Simulation summary

At the DFT (PBEsol) level, hexagonal Ga3NiRu2Zr3 (space group P-62m) (remark: without LO-TO splitting) shows a maximum zone-center phonon frequency (no LO-TO splitting) of 235 cm⁻¹.
According to DFT-LDA, orthorhombic AgK2Sb (space group Cmcm) ([100] axis strained uniaxially by -0.75%) has a cell volume per atom of 31.1 Å³/atom. Experimentally, unstrained AgK2Sb (C2221) has a volume of 33.97 Å³/atom (diffraction).
According to hybrid DFT (HSE06), orthorhombic ZnNb5 (space group Cmmm) has a cell volume per atom of 17.3 Å³/atom.
According to DFT (r2SCAN), tetragonal InHg2AgSe4 (space group I-42m) ((001) plane strained biaxially by -3%, remaining dimensions unchanged) has an average nearest-neighbor distance of 2.586 Å, a shortest Ag–neighbor distance in the first coordination shell of 2.581 Å and a maximum distance from Ag to its first-shell neighbors of 2.581 Å.
According to DFT (PBEsol), monoclinic GaMgTlI2Br4 (space group C2) has a calculated energy band gap of 1.73 eV.
According to rVV10, monoclinic Cd2MgCl6 (space group C2/m) has a wavenumber of the lowest-lying optical phonon at the Brillouin zone centre (negative if imaginary) of 37.91 cm⁻¹.
According to DFT (PBEsol), Zr2GaN (space group R3m) has a compression modulus of 154 GPa.
At the hybrid DFT (HSE06) level, Li2BeSiTe4 (space group I-4) shows a wavenumber of the lowest-lying optical phonon at the Brillouin zone centre (negative if imaginary) of 55.06 cm⁻¹.